Computed values

* intermetallic Pt₂Sn₅ (101̄1) (R3̄m, rhombohedral), 3.9 Å film: HSE average DOS within approximately ±0.2 eV of the Fermi level 0.427 states/eV per atom
* α-gadolinium sesquisulfide (001), 7.5 Å film: r²SCAN electron affinity χ 5.10 eV
* intermetallic ScNi₂Cu₄ (101) (I4/mmm, tetragonal), 11.2 Å film: r²SCAN surface formation energy 1.95 J m-2
* InSiTeS2, sheet: HSE (remark: doubtful: the cell and its end members may not have kept one structure) alloy formation energy referenced to the corresponding InSiTe₃ and InSiS₃ sheets 12.29 meV per atom
* nickel aluminum telluride (Ni₆AlTe₂) (Cm, monoclinic), neutral Ni-on-Te antisite defect (Ni(Te)) (5-fold site), 36-atom cell, from the pure elements: r²SCAN formation energy 2.86 eV
* Fe3Ga2 (R-3m), (11-20) surface, 4.0 Å film: HSE (remark: doubtful: it includes the strain energy of another functional's geometry) surface formation energy 1.23 J m-2
* AsCd₃Se₃Te₅Zn₆ (Cm, monoclinic), middle pair: GGA-PBEsol (remark: doubtful: the k-mesh, or the interpolation on it, may be too coarse) pair interaction energy (negative = attractive) 0.003 eV
* intermetallic NbMo (Pm3̄m, cubic), Hf substitutional on Nb (Hf(Nb)), 12.5% Hf: r²SCAN average DOS within approximately ±0.4 eV of the Fermi level 0.796 states/eV per atom
* ε-InSe (P-6m2), Sr substituting for In (site 2 of 2), 1 in 16: HSE06+D3 calculated largest E_g near the Fermi energy 0.763 eV, calculated E_LUMO − E_HOMO 0.763 eV, net spin magnetisation per cell 1 μ_B, largest on-site spin moment 0.201 μ_B; vs experimental value: undoped InSe (P-6m2): band gap = 1.31 eV (4 K, near-band-edge photoluminescence peak)
* intermetallic Y₄AlZn₅ (Amm2, orthorhombic): r²SCAN density 5.462 g/cm³, ⟨d_NN⟩ 2.756 Å, unit-cell edge length a 4.421 Å, cell length b 3.655 Å, lattice parameter c 26.70 Å, avg. distance from Al to its 2 NNs 2.540 Å
* HLuTe (112̄0) (P6̄m2, hexagonal), 7.7 Å film: r²SCAN+D3(BJ)-ATM+SOC ionisation energy 5.10 eV
* Zr2Rh3Si (R-3m): r²SCAN-L average DOS within approximately ±0.4 eV of the Fermi level 0.720 states/eV per atom
* barium bismuth tantalum oxide (Ba₂BiTaO₆) (R3̄, rhombohedral), Pb substitutional on Bi (Pb(Bi)), 1 in 4: r²SCAN unit-cell edge length a 6.093 Å, lattice parameter c 14.71 Å, average bond length at the dopant site (6 nearest neighbors) 2.333 Å, lattice volume change on a per-atom basis -0.267 %
* At₄Ba₄Pb, (001) thin film, about 11 Å thick (on the ordered crystal's own axes), with Br for the outermost At: TASK ionisation energy 2.19 eV
* lanthanum gold aluminum germanide (La₂AuAl₆Ge₄) (R3̄m, rhombohedral), (101̄1) slab, 7.3 Å film: r²SCAN+SOC (remark: doubtful: it includes the strain energy of another functional's geometry) surface formation energy 1.07 J m-2
* AsB₄PSb₂ (112̄0) (R3m, rhombohedral), 7.0 Å film: vdW-DF2 ionisation energy 5.44 eV
* scandium gallium telluride (Sc₂GaTe) (Cmcm, orthorhombic): PET-OMat-S (machine-learned potential) VRH shear modulus G 38.21 GPa, VRH Young's modulus 95.79 GPa, Poisson's ratio ν_H in the Hill approximation 0.253, longitudinal wave speed c_L in a polycrystal 4.696 km/s, transverse elastic wave velocity in the polycrystal 2.699 km/s, Debye temperature from elastic constants 315.1 K
* MgH6Cu3O6Cl2 (P-3m1): PBEsol+SOC largest on-site spin moment 0.611 μ_B, maximum absolute m_orb over all atomic sites 0.057 μ_B
* Pt2FeNi2Si2 (C2/m): r²SCAN avg. distance from Ni to its 12 NNs 2.606 Å, avg. distance from Fe to its 12 NNs 2.647 Å
* calcium indium antimonide (Ca₄InSb) (P4/mmm, tetragonal), (101) slab, 8.6 Å film: HSE calculated E_g (direct) 0.461 eV
* In₈S₃Se₃Te₂ (Cm, monoclinic): SevenNet-l3i5+D3(BJ) (machine-learned potential) (remark: without LO-TO splitting) highest optical phonon frequency at Γ 268 cm-1
* intermetallic Mg₅Ni (P4/mmm, tetragonal): PET-OMat-S (machine-learned potential) lowest Γ-point phonon frequency excluding acoustic modes (imaginary reported as negative) 94.87 cm-1
* intermetallic Mg₄Sc₃Ag (P4/mmm, tetragonal), Ti substitutional on Sc (Ti(Sc)) (14-fold site), 1 in 12: GGA-PBEsol average DOS within approximately ±0.4 eV of the Fermi level 0.849 states/eV per atom, spin polarization P close to the Fermi level 0.98 %, net spin magnetisation per cell 0.207 μ_B, largest on-site spin moment 0.726 μ_B
* magnesium scandium sulfide (MgScS₂) (R3̄m, rhombohedral), neutral Mg vacancy (V(Mg)), 28-atom cell, from the pure elements: HSE (remark: doubtful: it includes the strain energy of another functional's geometry) formation energy -0.68 eV